Relaxed structures from a DFT study of Nb on Sb's site in Sb2S3 (Pnma)

They can include metastable forms and reference structures, such as a clean host or a free molecule. Learned potentials proposed many of the starting structures, and made any amorphous part.

A periodic cell (NbS72Sb47, charge -4, atomic moments summing to 1.3 μB), relaxed in r2SCAN+rVV10:
120
Lattice="0 11.4668 -11.2231 0 -11.4668 -11.2231 -11.522 0 -11.2231" pbc="T T T"
S -11.492 -0.603 -29.755
Sb -9.611 -1.145 -28.037
S -7.769 1.443 -26.988
S -7.621 -2.289 -26.186
Sb -9.645 2.543 -25.703
S -9.743 6.241 -25.516
S -9.643 -5.227 -25.426
S -9.668 0.531 -24.175
S -5.828 0.491 -24.208
Sb -9.615 -3.231 -23.817
Sb -5.415 -2.759 -23.584
S -7.708 3.428 -23.478
S -7.757 7.296 -22.725
Nb -11.418 -10.217 -22.536
S -7.952 -4.416 -22.519
Sb -7.713 1.186 -22.458
Sb -3.731 1.172 -22.452
S -11.267 7.112 -22.476
S -10.551 10.514 -22.015
Sb -9.543 -6.835 -21.785
Sb -9.677 4.632 -21.672
Sb -5.71 4.58 -21.68
S -9.625 -1.442 -21.374
S -5.81 -1.445 -21.355
S -2.27 -1.304 -21.298
S -9.721 -9.219 -20.885
S -1.754 2.198 -20.946
S -9.628 2.31 -20.653
S -5.778 2.32 -20.692
Sb -11.174 8.853 -20.299
Sb -7.833 -2.611 -20.097
Sb -3.911 -2.571 -19.956
S -3.799 5.16 -20.005
S -7.754 -6.353 -19.932
S -3.879 -6.294 -19.853
S -7.678 5.254 -19.922
Sb -8.228 8.625 -19.794
S -7.917 10.848 -18.71
S -7.649 -0.519 -18.626
S -3.902 -0.516 -18.53
Sb -7.688 3.192 -18.485
Sb -3.828 3.188 -18.465
Sb -0.019 3.172 -18.461
Sb -7.754 -8.353 -18.374
S -9.658 -3.367 -17.964
S -5.827 -3.456 -17.754
S -2 -3.5 -17.801
S -5.86 7.933 -17.771
S -9.527 7.953 -17.633
S -9.664 -7.193 -17.174
S -5.858 -7.233 -17.161
S -9.605 4.291 -17.185
S -5.718 4.253 -17.195
S -1.913 4.281 -17.194
S -1.956 -7.235 -17.122
Sb -9.731 -1.174 -16.861
Sb -5.868 -1.161 -16.826
Sb -1.882 -1.241 -16.837
Sb -5.814 10.175 -16.796
Sb -3.925 -4.512 -16.084
Sb -7.766 -4.576 -15.953
Sb -0.049 -4.659 -15.852
Sb -3.862 6.795 -15.903
Sb -7.532 6.9 -15.886
S -11.508 1.466 -15.77
S -7.655 1.498 -15.803
S -3.829 1.458 -15.781
S -0.041 1.452 -15.762
S -3.863 -10.048 -15.724
S -3.857 9.24 -15.278
S -7.824 -2.257 -15.116
S -0.043 -2.331 -15.063
S -3.889 -2.299 -15.042
Sb -5.738 2.61 -14.57
Sb -9.584 2.659 -14.599
Sb -1.93 -8.914 -14.522
Sb -1.939 2.554 -14.497
Sb -5.808 -8.948 -14.445
S -5.902 -5.16 -14.293
S -1.95 6.385 -14.272
S -1.983 -5.227 -14.245
S -5.61 6.313 -14.191
S -9.615 0.667 -13.073
S -1.94 0.547 -12.965
S -5.772 0.583 -13.027
S -1.798 -10.897 -12.892
Sb -2.003 -3.144 -12.759
Sb -9.742 -3.198 -12.75
Sb -5.853 -3.037 -12.66
S -3.877 -8.025 -12.297
S -0.009 -7.929 -12.339
Sb -2.489 8.958 -12.282
S -3.866 3.448 -12.163
S -7.659 3.469 -12.218
S -0.046 3.456 -12.157
S -3.934 -4.302 -11.58
S -0.137 -4.27 -11.471
Sb -7.818 1.146 -11.307
S -3.839 7.106 -11.262
Sb -3.969 1.117 -11.215
Sb -0.053 1.184 -11.177
Sb -1.773 -6.916 -10.671
Sb -5.774 4.529 -10.465
Sb -1.983 4.565 -10.405
S -5.748 -1.408 -10.331
S -1.998 -1.455 -10.189
S -5.797 2.267 -9.469
S -1.957 2.3 -9.406
Sb -3.998 -2.497 -9.019
S -0.032 -6.291 -8.782
Sb -0.109 -2.553 -8.795
S -0.018 5.21 -8.665
S -0.051 -0.445 -7.464
S -3.989 -0.526 -7.44
Sb -3.886 3.126 -7.174
Sb -0.004 3.154 -7.195
S -1.929 -3.386 -6.739
Sb -2.034 -1.148 -5.718
Sb -0.206 -4.538 -4.775
S -0.08 -2.198 -3.967

A periodic cell (NbS72Sb47, charge -4, atomic moments summing to 1.3 μB), relaxed in r2SCAN+rVV10:
120
Lattice="0 11.4668 -11.2231 0 -11.4668 -11.2231 -11.522 0 -11.2231" pbc="T T T"
Sb -11.513 3.175 -29.662
Sb -9.657 -1.237 -28.03
Sb -11.494 -4.662 -27.034
S -11.499 1.469 -26.974
S -7.705 1.472 -26.993
S -11.501 -2.33 -26.255
S -7.66 -2.296 -26.248
Sb -9.598 2.566 -25.707
S -9.601 6.391 -25.487
S -9.553 -5.229 -25.446
S -9.597 0.554 -24.183
S -5.758 0.596 -24.241
Sb -9.547 -3.14 -23.968
Sb -5.707 -3.027 -23.869
S -11.486 3.468 -23.377
S -7.668 3.461 -23.378
S -7.607 -4.299 -22.788
S -11.412 -4.26 -22.678
Sb -3.703 1.158 -22.515
S -7.741 7.114 -22.473
Sb -7.545 1.119 -22.425
Sb -11.468 1.195 -22.4
S -1.031 -0.937 -21.959
Sb -9.739 -6.927 -21.89
Sb -5.733 4.536 -21.688
S -5.837 -1.363 -21.566
Sb -9.529 4.569 -21.631
S -9.557 -1.453 -21.397
S -9.283 10.191 -21.299
S -9.778 -9.271 -20.934
S -1.807 2.263 -20.884
S -5.73 2.273 -20.692
S -9.578 2.311 -20.619
Sb -7.546 -2.477 -20.236
S -11.503 -6.293 -19.998
S -7.739 -6.3 -19.999
Sb -11.442 -2.553 -20.003
S -3.86 -6.201 -19.907
S -3.776 5.116 -19.929
S -11.517 5.231 -19.879
S -7.654 5.176 -19.851
Sb -7.643 8.917 -19.947
Sb -3.272 -2.86 -19.751
S -3.617 -0.627 -18.687
S -11.49 -0.44 -18.674
S -7.555 -0.521 -18.647
Sb -7.701 -8.27 -18.46
S -0.054 -0.6 -18.498
S -7.658 10.963 -18.513
Sb -7.643 3.134 -18.39
Sb -3.779 3.123 -18.359
S -9.609 -3.387 -17.942
S -5.682 -3.529 -17.751
S -9.543 7.97 -17.773
S -5.728 8.018 -17.741
S -2.019 -3.515 -17.586
S -9.623 -7.176 -17.189
S -5.817 -7.2 -17.185
S -1.932 -7.169 -17.173
S -5.676 4.245 -17.154
S -1.873 4.286 -17.162
S -9.575 4.237 -17.113
Sb -9.52 -1.145 -16.929
Sb -5.732 -1.284 -16.773
Sb -1.93 -1.137 -16.784
Sb -5.668 10.317 -16.821
Sb -7.617 6.962 -16.076
Sb -11.348 -4.525 -15.989
Sb -7.691 -4.665 -15.89
Sb -4.027 -4.564 -15.87
Sb -3.786 6.899 -15.926
S -3.883 -9.962 -15.789
S -3.766 1.459 -15.757
S -7.672 1.423 -15.715
S -7.686 -2.223 -15.262
S -11.47 -2.186 -15.18
S -3.726 9.224 -15.108
S -3.934 -2.286 -14.937
Sb -5.8 -8.842 -14.559
Sb -1.957 -8.799 -14.591
Sb -9.606 2.56 -14.516
Sb -1.894 2.561 -14.464
Sb -5.733 2.529 -14.437
S -5.632 6.307 -14.273
S -1.805 6.262 -14.268
S -1.903 -5.222 -14.17
S -5.943 -5.148 -14.17
S -1.911 -10.794 -13.063
S -5.696 0.499 -12.981
S -1.866 0.544 -12.947
S -9.722 0.581 -12.88
Sb -1.822 8.292 -12.726
Sb -1.932 -3.214 -12.583
Sb -6.156 -2.763 -12.357
S -0.004 -7.932 -12.323
Sb -9.077 -2.505 -12.277
S -7.659 3.441 -12.277
S -3.833 3.439 -12.253
S -3.872 -7.989 -12.21
S -3.8 7.323 -11.468
Nb -0.108 -10.233 -11.305
S -3.596 -4.383 -11.273
Sb -7.791 1.162 -11.209
Sb -3.816 1.199 -11.23
S -0.281 7.144 -11.239
Sb -1.958 -6.827 -10.553
Sb -5.811 4.591 -10.447
Sb -1.841 4.637 -10.425
S -5.746 -1.446 -10.125
S -1.919 -1.427 -10.125
S -5.753 2.332 -9.457
S -1.909 2.318 -9.418
Sb -0.35 8.854 -9.049
Sb -3.716 -2.615 -8.877
S -3.906 -0.513 -7.395
Sb -3.841 3.197 -7.251
Sb -0.005 3.171 -7.195
S -1.883 -3.363 -6.731
Sb -1.817 -1.168 -5.636
S -0.029 1.479 -4.537

A periodic cell (NbS36Sb23, charge -4, atomic moments summing to 1.2 μB), relaxed in r2SCAN+rVV10 with forces of up to 0.12 eV/Å left:
60
Lattice="0 0 -11.2231 0 -11.4668 0 -11.522 0 0" pbc="T T T"
Nb -0.622 -9.792 -11.048
Sb -1.781 -7.136 -10.82
S -1.164 -0.851 -10.588
Sb -9.657 -6.816 -10.512
Sb -5.808 -6.97 -10.332
S -9.378 -1.41 -10.087
S -5.769 -1.423 -10.082
S -10.033 -9.138 -9.678
S -5.815 -9.203 -9.405
Sb -11.46 -2.322 -9.078
Sb -3.839 -2.589 -9.036
S -0.192 -6.204 -8.893
Sb -7.585 -2.651 -8.883
S -3.882 -6.351 -8.759
S -7.836 -6.291 -8.708
S -1.689 -9.592 -8.615
Sb -3.92 -8.37 -7.321
Sb -0.145 -8.221 -7.324
S -7.63 -0.63 -7.294
S -3.809 -0.603 -7.336
S -11.374 -0.54 -7.264
Sb -7.791 -8.233 -6.92
S -9.544 -3.537 -6.477
S -5.696 -3.493 -6.514
S -1.842 -3.484 -6.508
S -2.045 -7.18 -5.977
S -5.807 -7.199 -5.905
Sb -1.863 -1.16 -5.669
S -9.353 -6.935 -5.583
Sb -5.678 -1.228 -5.557
Sb -9.451 -1.203 -5.523
Sb -7.716 -4.667 -4.811
Sb -11.498 -4.552 -4.798
Sb -3.808 -4.584 -4.783
S -8.012 -10.12 -4.64
S -0.175 -9.957 -4.625
S -3.998 -10.078 -4.469
S -11.492 -2.301 -3.755
S -7.614 -2.314 -3.783
S -3.789 -2.296 -3.822
Sb -2.098 -8.804 -3.424
Sb -9.772 -8.958 -3.309
Sb -5.902 -9.044 -3.091
S -5.655 -5.236 -2.977
S -1.899 -5.152 -3.014
S -9.548 -5.118 -2.98
S -1.831 -10.797 -1.864
S -6.207 -11.101 -1.817
Sb -5.682 -3.174 -1.562
Sb -1.801 -3.058 -1.602
Sb -9.479 -3.027 -1.588
S -10.073 -10.804 -1.516
S -4.122 -8.155 -1.265
S -0.046 -7.785 -1.259
S -7.832 -8.022 -1.015
S -7.612 -4.231 -0.267
S -11.424 -4.118 -0.32
S -3.749 -4.157 -0.224
Sb -7.976 -10.312 -0.099
Sb -3.461 -10.271 -0.058

A periodic cell (NbS72Sb47, charge -4, atomic moments summing to 1.2 μB), relaxed in r2SCAN+rVV10:
120
Lattice="0 11.4668 -11.2231 0 -11.4668 -11.2231 -11.522 0 -11.2231" pbc="T T T"
S -11.4 -0.504 -29.764
Sb -9.577 -1.198 -28.053
S -7.959 1.432 -27.157
S -7.65 -2.346 -26.273
Sb -9.715 2.601 -25.871
Sb -5.765 2.5 -25.608
S -9.659 -5.175 -25.55
S -9.611 6.295 -25.449
S -6.021 0.385 -24.402
S -9.748 0.528 -24.261
Sb -9.634 -3.128 -24.064
Sb -5.788 -3.172 -24.036
S -7.756 3.417 -23.544
S -7.755 -4.246 -22.762
S -7.657 7.199 -22.746
Sb -7.669 1.135 -22.629
Sb -3.399 1.147 -22.56
S -1.105 -0.873 -21.869
Sb -9.666 -6.77 -21.684
Sb -9.63 4.538 -21.744
Sb -5.729 4.525 -21.613
S -9.672 -1.408 -21.363
S -5.925 -1.391 -21.381
S -9.348 10.043 -21.349
S -10.009 -9.156 -20.902
S -5.759 2.243 -20.761
S -9.656 2.318 -20.723
Sb -3.946 -2.431 -20.277
Sb -11.435 9.141 -20.317
Sb -7.761 -2.554 -20.146
Sb -7.571 8.857 -20.082
S -3.876 5.117 -19.981
S -7.68 5.2 -19.967
S -7.857 -6.283 -19.932
S -3.933 -6.193 -19.93
S -1.739 1.854 -19.851
S -7.762 -0.553 -18.56
S -3.941 -0.513 -18.596
Sb -3.871 3.098 -18.544
Sb -0.18 3.183 -18.491
S -7.624 10.874 -18.541
Sb -7.687 3.211 -18.399
Sb -7.807 -8.292 -18.131
S -1.946 -3.439 -17.869
S -5.827 -3.458 -17.809
S -9.573 7.969 -17.802
S -9.654 -3.474 -17.736
S -5.724 7.99 -17.74
S -5.806 -7.154 -17.179
S -1.959 -7.151 -17.24
S -9.622 4.323 -17.188
S -2.057 4.253 -17.178
S -5.871 4.253 -17.075
Sb -1.928 -1.165 -16.914
S -9.389 -6.973 -16.842
Sb -9.556 -1.195 -16.77
Sb -5.76 -1.191 -16.841
Sb -5.754 10.255 -16.75
Sb -3.87 -4.543 -16.145
Sb -0.052 -4.546 -16.13
Sb -7.731 6.856 -16.078
Sb -7.729 -4.601 -16.036
Sb -3.873 6.851 -15.976
S -3.887 -10.014 -15.796
S -0.171 1.445 -15.82
S -7.778 1.334 -15.691
S -3.948 1.38 -15.734
S -3.854 -2.278 -15.142
S -0.054 -2.288 -15.118
S -7.731 -2.271 -15.012
S -3.849 9.133 -15.007
Sb -1.986 -8.801 -14.647
Sb -9.704 2.517 -14.476
Sb -5.866 2.49 -14.504
Sb -2.041 2.508 -14.524
S -1.963 -5.183 -14.359
S -5.733 -5.219 -14.307
S -5.772 6.221 -14.241
S -1.938 6.247 -14.217
S -1.753 -10.823 -13.141
S -2.013 0.538 -12.958
S -5.892 0.522 -12.905
Sb -5.743 -3.212 -12.794
Sb -1.958 -3.185 -12.824
Sb -9.575 -3.107 -12.796
Sb -1.89 8.352 -12.812
S -10 0.669 -12.748
S -4.003 -8.174 -12.553
S -0.021 -7.832 -12.504
S -7.787 3.482 -12.185
S -3.954 3.471 -12.189
S -0.101 3.488 -12.206
S -0.018 -4.196 -11.555
S -3.837 -4.294 -11.516
S -3.858 7.283 -11.483
S 0 7.251 -11.508
Sb -0.046 1.189 -11.296
Sb -8.064 1.236 -11.178
Sb -4.058 1.217 -11.196
Nb -0.577 -9.83 -11.071
Sb -1.742 -7.197 -10.828
Sb -1.989 4.594 -10.467
Sb -5.891 4.584 -10.422
S -5.703 -1.452 -10.116
S -1.944 -1.431 -10.138
S -5.849 2.33 -9.432
S -1.988 2.368 -9.424
S -0.172 -6.267 -8.851
Sb -3.811 -2.586 -8.895
Sb -0.036 -2.546 -8.904
S -0.019 5.272 -8.762
S -3.837 -0.575 -7.332
S -0.034 -0.547 -7.346
Sb -3.905 3.211 -7.277
Sb -0.01 3.227 -7.289
S -1.92 -3.47 -6.529
Sb -1.911 -1.171 -5.624
Sb -0.023 -4.579 -4.771
S -0.014 1.489 -4.63
S -0.032 -2.321 -3.758

A periodic cell (NbS36Sb23, charge -3, atomic moments summing to 0.7 μB), relaxed in r2SCAN+rVV10 with forces of up to 0.16 eV/Å left:
60
Lattice="0 0 -11.2231 0 -11.4668 0 -11.522 0 0" pbc="T T T"
S -10.616 -0.884 -10.809
Sb -1.752 -6.894 -10.605
Sb -5.618 -7.064 -10.476
Sb -9.478 -6.822 -10.529
S -2.354 -1.427 -10.238
S -6.034 -1.512 -10.053
S -1.593 -9.238 -9.73
S -5.73 -9.218 -9.366
S -9.788 -9.004 -9.323
Sb -4.065 -2.658 -9.027
Sb -11.066 -2.46 -8.983
S -3.701 -6.343 -8.801
S -0.011 -6.076 -8.774
S -7.611 -6.251 -8.74
Sb -7.936 -2.764 -8.68
Sb -7.515 -8.305 -7.323
Sb -11.435 -8.151 -7.345
S -7.802 -0.657 -7.307
S -3.889 -0.654 -7.31
S -11.427 -0.567 -7.301
Sb -3.735 -8.265 -7.143
S -1.929 -3.553 -6.451
S -9.602 -3.516 -6.352
S -5.788 -3.548 -6.418
S -9.503 -7.166 -6.026
S -5.668 -7.194 -5.983
S -1.978 -7.028 -5.844
Sb -1.968 -1.251 -5.622
Sb -5.748 -1.272 -5.543
Sb -9.623 -1.184 -5.503
S -11.511 -9.907 -4.693
Sb -7.682 -4.609 -4.692
Sb -3.813 -4.591 -4.67
Sb -0.115 -4.598 -4.679
S -7.606 -10.04 -4.584
S -3.675 -9.995 -4.579
S -3.869 -2.254 -3.759
S -7.663 -2.339 -3.69
S -0.042 -2.315 -3.715
Sb -9.522 -8.802 -3.51
Sb -1.82 -8.839 -3.361
Sb -5.652 -9.078 -3.152
S -9.624 -5.217 -2.962
S -5.766 -5.216 -2.902
S -1.958 -5.12 -2.898
S -9.828 -10.916 -2.139
S -5.477 -11.114 -1.841
S -1.642 -10.815 -1.654
Sb -9.655 -3.107 -1.617
Sb -5.835 -3.141 -1.432
Sb -1.976 -2.96 -1.289
S -3.799 -8.033 -1.05
S -11.349 -7.826 -1.093
S -7.723 -8.145 -1.016
Sb -8.343 -10.471 -0.225
S -3.87 -4.291 -0.205
S -11.493 -4.17 -0.205
S -7.774 -4.221 -0.208
Sb -3.672 -10.381 -0.092
Nb -11.215 -10.061 -0.078

A periodic cell (NbS72Sb47, charge -3, atomic moments summing to 0.7 μB), relaxed in r2SCAN+rVV10:
120
Lattice="0 11.4668 -11.2231 0 -11.4668 -11.2231 -11.522 0 -11.2231" pbc="T T T"
S -11.325 -0.526 -29.783
Sb -11.492 3.288 -29.754
Sb -9.557 -1.107 -28.026
S -7.709 1.477 -27.007
S -7.616 -2.381 -26.087
Sb -9.61 2.525 -25.713
S -9.645 -5.239 -25.467
S -9.602 6.242 -25.545
S -5.758 0.449 -24.238
S -9.639 0.502 -24.216
Sb -9.621 -3.191 -24.039
Sb -5.758 -3.207 -24.039
S -11.378 -7.829 -23.523
S -7.659 3.386 -23.511
S -7.715 -4.274 -22.732
S -11.445 7.221 -22.715
S -7.752 7.27 -22.727
Nb -11.215 -10.073 -22.545
Sb -3.537 1.128 -22.485
Sb -7.551 1.155 -22.461
S -10.512 10.583 -22.057
Sb -9.472 -6.83 -21.764
Sb -5.609 4.51 -21.745
Sb -9.546 4.554 -21.683
S -2.178 -1.406 -21.49
S -9.671 -1.441 -21.354
S -5.859 -1.445 -21.401
S -1.64 2.207 -20.996
S -5.716 2.255 -20.761
S -9.571 2.306 -20.697
S -9.858 -8.998 -20.543
Sb -3.897 -2.59 -20.269
Sb -10.968 9.044 -20.191
Sb -7.748 -2.556 -20.135
S -3.77 5.132 -20.038
S -7.626 5.229 -19.989
S -11.473 5.277 -19.957
S -7.646 -6.257 -19.93
S -3.829 -6.234 -19.919
Sb -7.91 8.744 -19.863
S -3.834 -0.563 -18.632
S -7.691 -0.519 -18.632
S -7.723 10.876 -18.567
Sb -7.629 3.214 -18.481
Sb -7.655 -8.275 -18.389
Sb -3.794 3.245 -18.327
S -9.638 -3.421 -17.861
S -1.888 -3.499 -17.812
S -5.795 -3.448 -17.824
S -5.761 7.958 -17.657
S -9.478 7.996 -17.634
S -5.763 -7.193 -17.153
S -1.892 -7.168 -17.158
S -9.616 -7.147 -17.212
S -9.529 4.319 -17.202
S -5.734 4.33 -17.182
S -2.052 4.413 -17.046
Sb -5.763 -1.134 -16.947
Sb -9.611 -1.198 -16.807
Sb -1.958 -1.241 -16.849
Sb -5.691 10.218 -16.723
Sb -7.669 -4.549 -16.071
Sb -3.88 -4.535 -16.127
Sb -0.094 -4.603 -15.991
Sb -7.647 6.859 -15.952
S -11.491 1.524 -15.902
S -7.604 1.458 -15.858
Sb -3.777 6.863 -15.922
S -3.799 1.465 -15.839
S -0.012 1.467 -15.793
S -3.765 -10.033 -15.707
S -3.836 -2.254 -15.158
S -11.503 -2.264 -15.094
S -7.72 -2.26 -15.123
S -0.035 -2.325 -15.034
S -3.849 9.199 -14.983
Sb -9.535 2.647 -14.728
Sb -1.861 -8.88 -14.558
Sb -5.692 2.466 -14.486
Sb -1.893 2.565 -14.543
Sb -5.733 -8.961 -14.422
S -1.99 -5.198 -14.291
S -5.789 -5.108 -14.316
S -5.681 6.165 -14.171
S -1.857 6.349 -14.218
S -9.755 0.547 -13.353
S -5.673 0.458 -13.057
S -1.925 0.533 -12.996
S -1.609 -10.838 -12.912
Sb -9.631 -3.161 -12.907
Sb -1.972 -3.136 -12.789
Sb -5.83 -3.084 -12.663
Sb -1.888 8.461 -12.515
S -3.799 -8.051 -12.324
S -3.857 3.413 -12.2
S -0.011 3.44 -12.216
S -7.76 3.401 -12.111
S -3.901 -4.277 -11.53
S -0.094 -4.22 -11.504
S -3.763 7.166 -11.458
Sb -8.372 1 -11.354
Sb -3.99 1.101 -11.295
Sb -0.005 1.159 -11.287
Sb -1.735 -6.851 -10.628
Sb -5.756 4.48 -10.464
Sb -1.91 4.56 -10.432
S -5.834 -1.478 -10.152
S -2.011 -1.437 -10.144
S -5.727 2.288 -9.374
S -1.9 2.335 -9.385
Sb -3.964 -2.565 -8.971
Sb -0.073 -2.543 -8.879
S -0.126 -6.126 -8.736
S -0.076 -0.511 -7.374
S -3.91 -0.575 -7.326
Sb -3.857 3.164 -7.299
Sb -0.005 3.225 -7.252
S -1.956 -3.454 -6.536
Sb -1.93 -1.163 -5.63
Sb -0.065 -4.563 -4.806

A periodic cell (NbS36Sb23, charge -3, atomic moments summing to 0.7 μB), relaxed in r2SCAN+rVV10 with forces of up to 0.13 eV/Å left:
60
Lattice="0 0 -11.2231 0 -11.4668 0 -11.522 0 0" pbc="T T T"
Nb -0.542 -9.634 -11.082
Sb -1.727 -7.05 -10.848
Sb -9.584 -6.729 -10.496
Sb -5.727 -6.999 -10.44
S -1.894 -1.427 -10.181
S -9.587 -1.409 -10.124
S -5.78 -1.441 -10.124
S -9.965 -9.044 -9.688
S -5.817 -9.19 -9.427
S -0.142 -6.151 -8.882
Sb -11.507 -2.564 -8.929
Sb -7.67 -2.587 -8.9
Sb -3.861 -2.565 -8.902
S -3.791 -6.387 -8.829
S -1.565 -9.576 -8.705
S -7.779 -6.234 -8.715
Sb -3.892 -8.384 -7.366
Sb -0.079 -8.189 -7.352
S -7.682 -0.571 -7.361
S -3.797 -0.552 -7.391
S -11.432 -0.62 -7.337
Sb -7.741 -8.191 -7
S -5.702 -3.442 -6.677
S -1.872 -3.47 -6.591
S -9.567 -3.518 -6.542
S -5.737 -7.221 -5.958
S -2.027 -7.237 -5.98
Sb -1.852 -1.167 -5.672
S -9.266 -6.942 -5.552
Sb -9.467 -1.191 -5.553
Sb -5.719 -1.215 -5.615
Sb -7.75 -4.673 -4.873
Sb -3.849 -4.6 -4.808
Sb -11.511 -4.55 -4.825
S -0.116 -10.01 -4.661
S -7.969 -10.139 -4.638
S -3.957 -10.132 -4.459
S -7.611 -2.273 -3.893
S -3.845 -2.301 -3.897
S -0.005 -2.288 -3.829
Sb -2.033 -8.871 -3.486
Sb -9.724 -8.962 -3.332
Sb -5.883 -9.058 -3.105
S -1.933 -5.149 -3.073
S -5.705 -5.239 -3.038
S -9.553 -5.068 -3.046
S -6.162 -11.09 -1.791
S -1.736 -10.824 -1.772
Sb -5.702 -3.18 -1.584
Sb -1.897 -3.091 -1.559
Sb -9.511 -2.974 -1.596
S -10.067 -10.752 -1.464
S -4.082 -8.121 -1.274
S -11.511 -7.7 -1.311
S -7.784 -8.007 -1.027
S -11.425 -4.106 -0.376
S -7.656 -4.211 -0.321
S -3.787 -4.246 -0.288
Sb -7.926 -10.292 -0.085
Sb -3.385 -10.223 -0.041

A periodic cell (NbS36Sb23, charge +2), relaxed in HSE06:
60
Lattice="0 0 -11.2231 0 -11.4668 0 -11.522 0 0" pbc="T T T"
Sb -3.864 -10.329 -11.219
Sb -5.618 -7.005 -10.555
S -10.369 -0.802 -10.587
Sb -9.463 -6.887 -10.453
Sb -1.754 -7.047 -10.42
S -2.136 -1.458 -10.153
S -5.763 -1.539 -10.049
S -1.63 -9.423 -9.655
S -9.679 -9.218 -9.659
S -5.681 -9.25 -9.535
Sb -0.097 -2.232 -9.004
Sb -3.875 -2.647 -8.86
S -7.616 -6.36 -8.771
S -3.649 -6.449 -8.766
S -11.458 -6.32 -8.713
Sb -7.571 -2.502 -8.604
S -3.868 -0.615 -7.336
S -0.071 -0.454 -7.271
S -7.833 -0.441 -7.329
Sb -7.617 -8.315 -7.176
Sb -3.749 -8.367 -7.133
Sb -11.436 -8.289 -7.134
S -6.005 -3.336 -6.799
S -1.899 -3.442 -6.598
S -9.659 -3.449 -6.509
S -5.664 -7.243 -6.006
S -1.849 -7.269 -5.858
S -9.513 -7.185 -5.947
Sb -5.785 -1.152 -5.61
Sb -1.993 -1.202 -5.619
Sb -9.69 -1.195 -5.526
Sb -0.065 -4.506 -4.936
Sb -7.827 -4.561 -4.763
Sb -3.866 -4.628 -4.695
S -11.423 -10.011 -4.558
S -3.757 -10.068 -4.486
S -7.61 -10.004 -4.542
S -4.003 -2.301 -3.969
S -7.701 -2.31 -3.831
S -0.057 -2.332 -3.823
Sb -1.808 -9.011 -3.27
Sb -9.514 -8.887 -3.325
Sb -5.685 -8.975 -3.242
S -9.645 -5.207 -3.098
S -2.024 -5.176 -3.099
S -5.782 -5.233 -3.044
S -5.731 -10.969 -1.725
S -9.622 -10.817 -1.749
S -1.663 -10.934 -1.587
Sb -9.653 -3.19 -1.641
Sb -5.8 -3.274 -1.482
Sb -1.984 -3.195 -1.5
S -11.366 -8.08 -1.108
S -3.77 -8.102 -1.006
S -7.599 -8.04 -0.975
S -7.761 -4.26 -0.289
S -0.064 -4.246 -0.342
S -3.839 -4.35 -0.234
Nb -11.452 -10.16 -0.084
Sb -7.697 -10.303 -0.024

A periodic cell (NbS36Sb23, net moment 2 μB), relaxed in HSE06:
60
Lattice="0 0 -11.2231 0 -11.4668 0 -11.522 0 0" pbc="T T T"
Sb -7.908 -10.324 -11.17
Sb -9.809 -7.008 -10.597
Sb -2.006 -6.949 -10.565
Sb -5.915 -6.985 -10.429
S -1.352 -1.055 -10.398
S -9.427 -1.462 -10.125
S -5.751 -1.528 -10.022
S -9.89 -9.319 -9.651
S -1.903 -9.211 -9.606
S -5.878 -9.22 -9.458
Sb -11.427 -2.37 -8.967
S -7.841 -6.372 -8.763
S -3.931 -6.325 -8.77
S -0.085 -6.311 -8.796
Sb -7.641 -2.63 -8.836
Sb -3.914 -2.483 -8.614
S -7.621 -0.606 -7.323
S -11.395 -0.523 -7.265
S -3.66 -0.435 -7.311
Sb -7.77 -8.283 -7.191
Sb -3.915 -8.256 -7.2
Sb -0.074 -8.229 -7.186
S -5.482 -3.325 -6.776
S -9.515 -3.465 -6.51
S -1.8 -3.442 -6.486
S -5.846 -7.244 -5.956
S -1.985 -7.143 -5.962
S -9.67 -7.18 -5.923
Sb -9.452 -1.189 -5.586
Sb -5.631 -1.134 -5.597
Sb -1.73 -1.181 -5.516
Sb -11.403 -4.515 -4.882
Sb -7.61 -4.607 -4.702
Sb -3.635 -4.559 -4.73
S -7.811 -10.078 -4.478
S -3.94 -10.012 -4.538
S -0.132 -10.003 -4.521
S -7.466 -2.296 -3.932
S -11.41 -2.307 -3.82
S -3.775 -2.288 -3.83
Sb -2.042 -8.933 -3.251
Sb -9.747 -9.018 -3.192
Sb -5.88 -9.024 -3.236
S -9.439 -5.163 -3.071
S -1.821 -5.155 -3.058
S -5.661 -5.2 -3.019
S -5.854 -10.994 -1.721
S -2.001 -10.899 -1.722
S -9.871 -10.943 -1.593
Sb -1.788 -3.107 -1.555
Sb -9.449 -3.175 -1.474
Sb -5.625 -3.211 -1.514
S -7.797 -8.118 -0.996
S -3.964 -8.081 -0.991
S -0.12 -8.001 -1.035
S -11.388 -4.261 -0.346
S -3.677 -4.189 -0.274
S -7.571 -4.3 -0.249
Sb -3.961 -10.332 -0.04
Nb -0.246 -10.278 -0.011
